Calculated properties

crystal, symmetry, case, method, remark, ΔH_f [eV per atom], measured
yttrium oxytelluride (Y2O2Te), I4/mmm, -, DFT (PBE), -, -2.98, -
HfWTiO6, Imm2, -, DFT (PBE), -, -2.53, -
SrMn4As6, P-1, -, DFT (PBE), -, -0.15, -
Co3Ag3Sn2, Pmm2, -, DFT (r2SCAN), doubtful: it includes the strain energy of another functional's geometry, 0.28, -
La3AgSiS7, P63, -, DFT (r2SCAN), -, -1.88, -
GeSnO4, F-43m, -, DFT (PBEsol), -, -1.36, -
PbSiSe2Te, -, sheet, DFT (r2SCAN), doubtful: it includes the strain energy of another functional's geometry, -0.18, -
TaNbW5Mo, R3m, -, DFT (PBEsol), -, -0.07, -
SnSi2, P-3m1, -, DFT (PBE), -, 0.20, -
KScSTe, Pmm2, -, DFT (r2SCAN), -, -1.49, -
2H-TaS2, P63/mmc, -, DFT-LDA, doubtful: it includes the strain energy of another functional's geometry, -1.24, "formation enthalpy -354 kJ/mol (powder, Kubaschewski's thermochemical tables)"
Pt2CoNiSi4, Pm, -, DFT (PBE), doubtful: it includes the strain energy of another functional's geometry, -0.60, -
magnesium chromate (MgCrO4), I41/amd, -, TPSS, doubtful: it includes the strain energy of another functional's geometry, -2.00, MgCrO4 (phase not stated): formation enthalpy -318.3 kcal/mol
ErHfC4, Pmmm, -, DFT (PBEsol), -, 0.14, -
MgCd2Ca2HgO6, Cm, -, DFT (PBEsol), -, -1.81, -
Sr2SnTiO6, I4/m, -, SevenNet-0 (machine-learned potential), -, -2.72, -
KNaSeO4, P-3m1, -, optB88-vdW, doubtful: it includes the strain energy of another functional's geometry, -1.53, -
Cs2NaInI6, P4/mmm, -, PET-OMAD-S (machine-learned potential), -, -1.16, -
ScB2As3, P-6m2, -, optB88-vdW, -, 0.12, -
InSbSe2Te, R3m, -, r2SCAN+rVV10, doubtful: it includes the strain energy of another functional's geometry, -0.37, -
Pt2Ge, P63/mmc, -, revPBE, doubtful: it includes the strain energy of another functional's geometry, -0.19, -
Zr2NbMoC4, R3m, -, DFT (PBE), -, -0.60, -
hafnium titanate (HfTiO4), I-4m2, -, DFT (PBEsol), -, -3.28, "HfTiO4 (orthorhombic alpha-PbO2 type, disordered, Pbcn): formation enthalpy -2034 kJ/mol (powder, 298 K, oxide-melt solution calorimetry with tabulated oxide enthalpies)"
Sn2W2MoS10, -, 2D sheet, r2SCAN+SOC, doubtful: it includes the strain energy of another functional's geometry, -0.47, -